DFT results

When RuPt intermetallic (space group P4/mmm) (+1.8% shear, axes [100] and [001]) is calculated with DFT-r2SCAN, the DOS within ~0.2 eV of EF is 1.323 states/eV per atom, the mean magnitude of the group velocity on the Fermi surface is 4.903 10⁵ m/s, the E_strain is 3.208 meV per atom and the shear stress is 3.884 GPa.

When PoTeSe4 (space group P2/m) (+5.4% shear, axes [100] and [010]) is calculated with PET-MAD-S 1.6+D3(BJ) (machine-learned potential) (remark: without LO-TO splitting), the maximum zone-center phonon frequency (no LO-TO splitting) is 224 cm⁻¹.

We ran DFT-r2SCAN on Al4SnSiSe2 (space group I-4) and found that its static dielectric constant is 12.9.

When Ba3Ti2O7 (barium titanium oxide) (space group Fmm2) is calculated with DFT-r2SCAN, the mean atomic volume is 14.4 Å^3/atom.

When Ga7NP6 (space group I-4m2) is calculated with DFT-HSE06, the theoretical bandgap is 1.64 eV.

We ran DFT-PBEsol on HfVGe4 (hafnium vanadium germanide) (space group C2/m) and found that its ΔHf is -0.28 eV/atom.

We ran HSE03 on Nb2Fe3Co intermetallic (space group R-3m) and found that its DOS within ~0.2 eV of EF is 0.766 states/eV per atom, its spin polarization near EF is 64.07 % and its maximum local spin moment is 3.200 Bohr magnetons.

We ran DFT-r2SCAN on W2IrPt (space group P4/mmm) and found that its ΔHf is -0.24 eV/atom.

We ran TASK on AlIn3N2PAs (space group P1) and found that its theoretical bandgap is 1.09 eV.

We ran rVV10 on WMo3Te8 (tungsten molybdenum telluride) (space group Imm2) ((010) plane strained biaxially by +1.5%) and found that its theoretical direct gap Eg,dir is 0.787 eV.

We ran DFT-PBEsol on RuPb2 intermetallic (space group I4/mcm) (constrained to the RuSn2 lattice) and found that its DOS within ~0.4 eV of EF is 0.703 states/eV per atom and its highest Γ-point phonon frequency of the simulation cell is 234.7 cm⁻¹.

When K2NaIrF6 (potassium sodium iridium fluoride) (space group Fm-3m) is calculated with DD-r2SCANH, the theoretical bandgap is 8.05 eV.

We ran r2SCAN+D3(BJ)-ATM on BaSrLa4Ca2O10 (space group I422) (remark: without LO-TO splitting) and found that its maximum zone-center phonon frequency (no LO-TO splitting) is 621 cm⁻¹.

We ran DFT-HSE06 on YCo2P2 (yttrium cobalt phosphide) (space group I4/mmm) and found that its DOS within ~0.2 eV of EF is 0.217 states/eV per atom, its spin polarization near EF is 8.74 %, its Hill shear modulus is 119.6 GPa, its E_Hill is 289.2 GPa, its single-crystal elastic constant C11 is 327.1 GPa and its single-crystal elastic constant C12 is 61.01 GPa.

When NbTaS3Te (space group P3m1) (constrained to the NbVS3Te lattice) is calculated with rVV10, the DOS within ~0.2 eV of EF is 0.997 states/eV per atom.

We ran DFT-HSE06 on TlGa3Al2As6 (space group P3m1) and found that its ΔHf is -0.40 eV/atom.

We ran HSE03 on Zr3Pt intermetallic (space group Pm-3n) (remark: without LO-TO splitting) and found that its maximum zone-center phonon frequency (no LO-TO splitting) is 234 cm⁻¹.

When NiGe (nickel germanide) (space group P213) (constrained to the RhGe lattice) is calculated with DFT-HSE06, the theoretical bandgap is 0.00 eV.

We ran DFT-r2SCAN on K2Na2TiTe4 (potassium sodium titanium telluride) (space group C222) and found that its theoretical direct gap Eg,dir is 1.521 eV.

When YPb2 intermetallic (space group Cmcm) ((100) plane strained biaxially by +0.75%) is calculated with PET-MAD-S 1.6 (machine-learned potential), the mean atomic volume is 28.9 Å^3/atom. As measured, unstrained YPb2 (Cmcm) has a volume of 27.77 Å³/atom (diffraction).

We ran WC on GaBr2I (space group P63/mmc) (remark: doubtful: it includes the strain energy of another functional's geometry) and found that its ΔHf is -0.40 eV/atom.

We ran DFT-PBEsol on Hg8S5Te3 (space group P3m1) and found that its theoretical bandgap is 0.00 eV.

When Cu2In2SO3 (space group Cm) is calculated with DFT-PBEsol, the mean atomic volume is 14.5 Å^3/atom.

When SrGaAlSe4 (space group P4/nbm) is calculated with PBEsol+D3(BJ), the mean atomic volume is 24.7 Å^3/atom.